formula, symmetry, case, functional, result, experiment
Sn3ZnO4, No. 38, -, PBE+D3(BJ), cell parameter a 3.970 Å; b 7.454 Å; unit-cell parameter c 9.420 Å; mass density 5.784 g/cm3; mean NN distance 2.114 Å; average layer spacing d_avg 4.710 Å, -
4H-SiC, -, -, GGA-PBE, cell parameter a 3.094 Å; unit-cell parameter c 10.13 Å; mass density 3.171 g/cm3; mean NN distance 1.894 Å; minimum interatomic distance excluding H atoms 1.893 Å, "a = 3.073, c = 10.115 Å (4H), density = 3.21 g/cm³ (4H)"
scheelite-type YVO4, -, -, r²SCAN, cell parameter a 5.034 Å; unit-cell parameter c 11.20 Å; mass density 4.770 g/cm3; mean NN distance 1.832 Å; minimum interatomic distance 1.727 Å, "a = 5.032, c = 11.233 Å (powder, synchrotron X-ray diffraction); YVO4 (I41/amd): density = 4.22 g/cm³ (298 K)"
Al4PAs2Sb, No. 156, "tin substituting for phosphorus, substitution level 1/4", GGA-PBE, cell parameter a 4.109 Å; unit-cell parameter c 13.64 Å; average bond length at the dopant site (4 nearest neighbors) 2.609 Å; relative variation of the volume per atom 2.270 %, -
buetschliite (K2CaC2O6), -, "strontium substituting for potassium, doped with 25% strontium", r²SCAN, cell parameter a 5.354 Å; unit-cell parameter c 17.55 Å; average bond length at the dopant site (9 nearest neighbors) 2.736 Å; relative variation of the volume per atom -3.835 %, -
TiSnS2Se2, No. 156, "phosphorus substituting for sulfur (site 2 of 2), doped with 12.5% phosphorus", PBE+D3(BJ), cell parameter a 3.601 Å; unit-cell parameter c 11.50 Å; average bond length at the dopant site (3 nearest neighbors) 2.566 Å; relative variation of the volume per atom -2.153 %, -
8H-ZnS, No. 186, "phosphorus substituting for sulfur (site 4 of 4), doped with 12.5% phosphorus", r²SCAN, cell parameter a 3.785 Å; unit-cell parameter c 25.23 Å; average bond length at the dopant site (4 nearest neighbors) 2.375 Å; relative variation of the volume per atom 0.059 %, -
chlorargyrite (AgCl), -, -, GGA-PBE, cell parameter a 5.611 Å; mass density 5.390 g/cm3; mean NN distance 2.805 Å; minimum interatomic distance 2.805 Å, "a = 5.55 Å (298 K), density = 5.6 g/cm³ (cerargyrite)"
SnPt2Se6, No. 164, "chlorine substituting for selenium (site 1 of 3), substitution level 1/24", r²SCAN+D3(BJ), cell parameter a 3.754 Å; unit-cell parameter c 16.84 Å; average bond length at the dopant site (3 nearest neighbors) 2.573 Å; relative variation of the volume per atom 0.361 %, -
Cd2HgS2Se, No. 156, "(0001) biaxial strain ε∥ = +1.6%, ordered-cell indexing", GGA-PBE, cell parameter a 4.332 Å; unit-cell parameter c 10.33 Å, -
InAl2Sb3, No. 156, -, LDA, cell parameter a 4.389 Å; unit-cell parameter c 10.74 Å; mass density 4.947 g/cm3; mean NN distance 2.659 Å; minimum interatomic distance 2.629 Å, -
alpha-B6O, -, "nitrogen substituting for oxygen, doped with 25% nitrogen", r²SCAN, cell parameter a 5.392 Å; unit-cell parameter c 12.27 Å; average bond length at the dopant site (3 nearest neighbors) 1.473 Å; relative variation of the volume per atom 0.459 %, -